Calculated properties

potassium cadmium titanium oxide K₂CdTiO₄ [No. 82]; r²SCAN; volume 17.3 Å³/atom
strontium aluminum gallium telluride SrAlGaTe₄ [No. 23]; SevenNet-0 (machine-learned potential); volume 34.0 Å³/atom
palladium indium oxide PdInO₂ [No. 194]; GGA-PBEsol; volume 13.9 Å³/atom
ordered Ga₀.₂Al₀.₈As [No. 44]; r2SCAN+D4; volume 22.6 Å³/atom
gold copper indium sulfide AuCuIn₂S₄ [No. 82]; GGA-PBEsol; volume 22.1 Å³/atom
Mg2CdN2 [C2/m]; r²SCAN; volume 14.5 Å³/atom
GeCSi6 [Pm]; GGA-PBEsol; volume 17.5 Å³/atom
NaKPdC2 [P3m1]; MACE-MPA-0 (machine-learned potential); volume 21.8 Å³/atom
beryllium mercury zinc sulfide BeHgZn₃S₅ [No. 160]; GGA-PBEsol; volume 19.3 Å³/atom
Mg2SiO4 [P-3m1], +2.4% uniaxial strain along [1-100]; rigid-ion Morse (force field); volume 10.9 Å³/atom; vs lab value: unstrained Mg2SiO4 (Pnma): volume = 10.34 Å³/atom (296 K, diffraction)
cubic mercury(II) telluride [No. 216]; BLYP; volume 39.1 Å³/atom; vs lab value: volume = 33.85 Å³/atom (diffraction)
intermetallic Mn₂NiPt₉ [No. 164]; GGA-PBEsol; volume 14.3 Å³/atom
cubic perovskite strontium metasilicate, at 15 GPa; GGA-PBEsol; volume 9.2 Å³/atom; vs lab value: SrSiO3 (C2/c) at ambient pressure: volume = 14.87 Å³/atom (293 K, diffraction)
titanium aluminum carbide Ti₂AlC [No. 166], -1.5% biaxial strain in the (11-20) plane; r²SCAN; volume 13.6 Å³/atom
WNi3 [P63/mmc]; r2SCAN-L; volume 11.9 Å³/atom
tantalum tungsten niobium phosphide TaWNb₂P₄ [No. 42]; r2SCAN+SOC; volume 15.5 Å³/atom
BAl2N3 [Cc], -1% biaxial strain in the (100) plane; GGA-PBEsol; volume 8.6 Å³/atom
copper scandium chloride CuScCl₄ [No. 82]; PET-OMAD-S (machine-learned potential); volume 26.5 Å³/atom
Cu₂ZnSiS₂Se₂ [No. 5]; GGA-PBEsol; volume 19.1 Å³/atom
CuC₄N₂H₄Cl₂ [No. 12]; r2SCAN+D3(BJ); volume 11.3 Å³/atom; vs lab value: volume = 11.66 Å³/atom (293 K, diffraction)
intermetallic NiAgAl₄ [No. 123]; HSE; volume 16.9 Å³/atom
hafnium niobium vanadium sulfide Hf₂Nb₃V₃S₁₂ [No. 1]; MACE-MPA-0 (machine-learned potential); volume 20.3 Å³/atom
Zr5TiSn2 [I4/mmm]; PET-OMat-S (machine-learned potential); volume 21.7 Å³/atom
hafnium niobium titanium carbide HfNbTi₂C₄ [No. 65]; GGA-PBEsol; volume 10.8 Å³/atom
Ti₂TaMoNb₂C₆ [No. 5], -1% biaxial strain in the (001) plane; HSE; volume 10.4 Å³/atom
β-CuCNS [No. 186], -0.5% biaxial strain in the (10-10) plane; r²SCAN; volume 16.9 Å³/atom; vs lab value: unstrained CuCNS (Pbca): volume = 16.53 Å³/atom (diffraction)
FrRbK₂OI₂ [No. 107]; GGA-PBEsol; volume 38.4 Å³/atom
MgTaAu2 [Pmmm]; vdW-DF-C09; volume 17.0 Å³/atom
ScO₂ (scandium dioxide) [No. 12]; optB88-vdW; volume 10.7 Å³/atom
intermetallic MgTi₂Zr [No. 99]; r2SCAN-L; volume 19.8 Å³/atom
Cd₂ZnS₂Te [No. 156]; PET-OMAD-S (machine-learned potential); volume 25.7 Å³/atom
ordered Ru₂Ge₀.₅Si₀.₅ [No. 123]; PET-OMat-S (machine-learned potential); volume 15.4 Å³/atom